Calculated properties

## Mg2Al2O5 [P-3m1]
DFT-r2SCAN results
heat of formation: -3.1 eV/atom

## BaCo(SO4)2 [P-3]
r2SCAN+U results
heat of formation: -2.0 eV/atom

## RhTe2 [C2/m]
vdW-DF-cx results
heat of formation: -0.4 eV/atom

## AcCd2Ga2 [I4/mmm]
DFT-r2SCAN results
heat of formation: -0.5 eV/atom

## MoO3 [Pmc21]
DFT-r2SCAN results
heat of formation: -2.1 eV/atom
expt.: MoO3 (Pnma): formation enthalpy -745.3 kJ/mol (298 K, Kubaschewski thermochemical tables)

## Ti3C2Se [P-3m1]
DFT-r2SCAN results
heat of formation: -1.1 eV/atom

## As2S3 [P21]
r2SCAN+rVV10 results
heat of formation: -0.2 eV/atom
expt.: As2S3 (amorphous): formation enthalpy -66.9 kJ/mol (298.15 K)

## Y3Se2S [Immm]
DFT-r2SCAN results
heat of formation: -2.1 eV/atom

## SrC3Br [P-3m1]
DFT-r2SCAN results
heat of formation: -0.8 eV/atom

## Zn2PdO3 [Immm]
r2SCAN+rVV10 results
heat of formation: -1.1 eV/atom

## GePo7O16 [C2/c]
DFT-r2SCAN results
heat of formation: -1.1 eV/atom

## BiSbF6 [Pmn21]
DFT-r2SCAN results
heat of formation: -2.5 eV/atom

## Dy2MgSi2 [P4/mbm]
DFT-r2SCAN results
heat of formation: -0.8 eV/atom

## Na3Sc2Se3 [R-3m]
DFT-r2SCAN results
heat of formation: -1.4 eV/atom

## dolomite-type BaTi(BO3)2 [R-3]
DFT-r2SCAN results
heat of formation: -3.1 eV/atom

## CdGaAsSe [R3m]
r2SCAN+rVV10 results
heat of formation: -0.5 eV/atom

## Ti2N2F [I4/mmm]
DFT-PBEsol results
heat of formation: -2.2 eV/atom

## Gd2Ge2O7 [Fd-3m]
DFT-r2SCAN results
heat of formation: -2.8 eV/atom

## LiNiBeSi [F-43m]
r2SCAN+rVV10 results
heat of formation: -0.3 eV/atom

## CsSrAsSe4 [P21]
r2SCAN+rVV10 results
heat of formation: -1.1 eV/atom

## ZrTiRu4Sn2 [P4/mmm]
DFT-HSE06 results
heat of formation: -0.8 eV/atom

## CuAu-ordered InGaP2 [P-4m2]
DFT-HSE06 results
heat of formation: -0.4 eV/atom

## In8AsP7 [F-43m]
r2SCAN+rVV10 results
heat of formation: -0.4 eV/atom

## LiVS2 [P63/mmc]
DFT-r2SCAN results
heat of formation: -1.3 eV/atom